Simulation summary

formula & space group & case & functional & remark & result & observed \\
\hline
A15 Mo$_3$Ge & Pm$\bar{3}$n, cubic & - & PET-OMat-S (machine-learned potential) & - & atomic volume 15 A^3/atom & - \\
tetragonal Sc$_2$RuNi intermetallic & P4/mmm, tetragonal & - & HSEsol & - & electronic density of states near the Fermi level (within about 0.2 eV) 0.253 states/eV per atom; average Fermi velocity 5.095 10⁵ m/s & - \\
monoclinic strontium dialuminate & C2/c, monoclinic & +2% biaxial strain parallel to (001), zero out-of-plane strain & SCAN+rVV10 & - & strain-induced change in total energy 8.089 meV/atom; ⟨σ$_∥$⟩ (tension positive) 5.028 GPa & - \\
cubic silver & Fm$\bar{3}$m, cubic & biaxially strained by +1.5% in the (111) plane & PBEsol & - & electron-phonon resistivity at 300 K 2 μΩ·cm & unstrained Ag (cubic, Fm-3m): resistivity 1.59 μΩ cm (293 K) \\
tetragonal scandium gallium aluminum nitride Sc$_2$GaAlN$_4$ & I$\bar{4}$, tetragonal & biaxially strained by +1.6% in the (001) plane & PBEsol on HSE06 bands with spin–orbit coupling & - & isotropically averaged electron mobility μ$_e$ at 300 K 55.46 cm² V⁻¹ s⁻¹; electron mobility μ$_n$ (avg. in strained plane, T = 300 K) 56.66 cm² V⁻¹ s⁻¹; μ$_n$ (300 K, normal to strain plane) 53.07 cm² V⁻¹ s⁻¹ & - \\
cubic LiSr$_4$B$_3$N$_6$ & Im$\bar{3}$m, cubic & in the unit cell of LiCa$_4$B$_3$N$_6$ & PBEsol & - & calculated minimum direct energy gap 3.124 eV & - \\
orthorhombic tantalum disilicide & Cmcm, orthorhombic & - & r²SCAN+SOC & - & electronic density of states near the Fermi level (within about 0.2 eV) 0.366 states/eV per atom & - \\
cubic lead aluminum tantalum oxide Pb$_2$AlTaO$_6$ & Fm$\bar{3}$m, cubic & - & Hartree-Fock & - & atomic volume 12 A^3/atom & - \\
cubic CoAl$_7$ intermetallic & Fm$\bar{3}$m, cubic & - & LDA (VWN) & - & electronic density of states near the Fermi level (within about 0.2 eV) 0.527 states/eV per atom & - \\
trigonal zirconium hafnium aluminum carbide ZrHf$_3$Al$_2$C$_2$ & P3m1, trigonal & - & vdW-DF2 & - & E$_f$ -0.7 eV/atom & - \\
Sn4GeSi3 & R3m & +4.5% shear strain between [1-100] and [0001] & HSE06 & - & strain-induced change in total energy 5.772 meV/atom; stress in shear 1.494 GPa & - \\
Heusler HfCo$_2$Sn & - & - & MS2 & doubtful: it includes the strain energy of another functional's geometry & E$_f$ -0.6 eV/atom & - \\
dhcp palladium & - & - & BEEF-vdW & - & average Fermi velocity 2.110 10⁵ m/s; ΔE vs. FCC 12.83 meV/atom & - \\
zinc-blende aluminum nitride & - & uniaxially strained by +1.5% along [001] & r²SCAN & - & atomic volume 10 A^3/atom & unstrained AlN (P63mc): volume 10.43 Å³/atom (diffraction) \\
orthorhombic Sc$_2$SSe$_2$ & Immm, orthorhombic & +3% biaxial strain parallel to (001), zero out-of-plane strain & HSE06 & - & calculated minimum direct energy gap 2.201 eV & - \\
Na2TiCl6 & P-3m1 & - & r²SCAN+SOC & - & atomic volume 26 A^3/atom & - \\
CaPtSiN & P4/nmm & - & HSE06 & - & electronic density of states near the Fermi level (within about 0.2 eV) 0.154 states/eV per atom; modulus of rigidity (Hill average) 62.08 GPa; E$_{VRH}$ 161.5 GPa; elastic stiffness constant C$_{11}$ 193.6 GPa; elastic stiffness constant C$_{12}$ 107.8 GPa; elastic stiffness constant C$_{13}$ 88.53 GPa & - \\
orthorhombic rubidium silver iodide Rb$_3$Ag$_2$I$_5$ & Immm, orthorhombic & - & PBEsol & - & hole effective mass m$_h$* harmonically averaged over directions 0.745 m_e; modulus of rigidity (Hill average) 6.68 GPa; E$_{VRH}$ 17.56 GPa; ν$_{VRH}$ 0.315; aggregate compressional wave velocity V$_P$ 2.257 km s⁻¹ & - \\
tetragonal Zn$_2$GeSiAs$_4$ & I$\bar{4}$, tetragonal & - & PBEsol & - & elastic stiffness constant C$_{13}$ 52.97 GPa; elastic stiffness constant C$_{33}$ 108.4 GPa; elastic stiffness constant C$_{44}$ 55.07 GPa; ν$_{VRH}$ 0.254; aggregate compressional wave velocity V$_P$ 5.032 km s⁻¹; transverse elastic wave velocity in the polycrystal 2.890 km s⁻¹ & - \\
tetragonal rubidium thallium chloride Rb$_3$TlCl$_4$ & I4/mmm, tetragonal & - & PBEsol & - & mean clamped-ion dielectric constant 2.882; isotropically averaged refractive index n(λ → ∞) 1.698; Δn (n$_e$ − n$_o$) -0.029 & - \\
Rb2Na2SeTe & P4mm & - & r²SCAN0 & - & atomic volume 34 A^3/atom & - \\
rhombohedral HfOHI & R$\bar{3}$m, rhombohedral & - & r²SCAN+rVV10 & doubtful: it includes the strain energy of another functional's geometry & E$_f$ -1.9 eV/atom & - \\
monoclinic titanium disilicide & P2$_1$/m, monoclinic & - & r²SCAN & - & electronic density of states near the Fermi level (within about 0.4 eV) 0.264 states/eV per atom; highest Gamma-point phonon wavenumber of the calculated cell 473.9 cm^-1 & - \\
RuRh2Ga3 & P4/mmm & - & r²SCAN & - & E$_f$ -0.6 eV/atom & - \\